| Crystal | Symmetry | Case | Functional | Remark | Theoretical min. direct gap [eV] | lab value |
|---|---|---|---|---|---|---|
| Cs₂LiAlCl₆ | Fm3̄m, #225 | P = 1.5 GPa | PBEsol | - | 4.034 | - |
| γ-TaNO | - | - | DD-RSH-CAM | - | 4.059 | smallest direct gap 2.59 eV (powder, optical) |
| K₂ThCu₂S₄ | C2/m, #12 | - | HSE06 | - | 1.957 | band gap 2.17 eV (optical measurement) |
| scandium oxide chloride (ScOCl) | Pmmn, #59 | - | M06-2X | - | 8.895 | - |
| LiMgVO4 | Cmcm | - | r2SCAN | - | 3.882 | band gap 3.43 eV (powder, UV-Vis diffuse reflectance) |
| In₃Al₂As₅ | I4̄m2, #119 | keeping the In₃Al₂P₅ lattice | B3PW91 | - | 2.021 | - |
| CdPbSTe | Pmm2 | - | r2SCAN0 | - | 1.482 | - |
| Zn₂TaN₃ | Cmc2₁, #36 | - | PBEsol | - | 2.301 | - |
| In₆PAs₅ | P4̄m2, #115 | - | SCAN+rVV10 | doubtful: the gap is so narrow that the bands may be crossed or inverted | 0.016 | - |
| Ba₂Sb₂O₇ | Imma, #74 | - | GW (G0W0@r2SCAN) | - | 3.582 | - |
| Mg₂SeTe | I4̄2d, #122 | P = 4.5 GPa | DD-RSH-CAM | - | 4.067 | - |
| NaSbTe₂ | R3m, #160 | - | HSE03 | - | 1.347 | NaSbTe2 (alloy, Fm-3m): band gap 0.47 eV |
| Cs₂Li₄Br₅Cl | I4̄2m, #121 | under +1.2% shear between [100] and [001] | CAM-B3LYP | - | 8.864 | - |
| Ba2Ag2SeTeF2 | P4mm | - | r2SCAN+D3(BJ)-ATM | - | 1.842 | - |
| Cs₃ClI₂ | P3̄m1, #164 | - | HSE06 | - | 4.896 | - |
| elemental sulfur (S) | Cmme, #67 | P = 8 GPa | r2SCAN+D3(BJ) | - | 0.662 | - |